| Formula | Space group | Case | Method | Remark | Result | measured |
|---|---|---|---|---|---|---|
| trigonal AsGa₆P₅ | P3m1, No. 156 | point defect Ge_P (site 5 of 5), 5% Ge | PBEsol | doubtful: the moment doesn't fit the electron count, so bands are partly filled on this k-mesh | calculated widest band gap in the vicinity of the Fermi level 0.760 eV; calculated energy gap between occupied and unoccupied states 0.000 eV | - |
| tetragonal lithium hexafluoroplatinate(IV) | P4₂/mnm, No. 136 | - | PBEsol | - | average volume per atom 10.9 Å^3/atom | volume = 10.93 Å³/atom (150 K, diffraction) |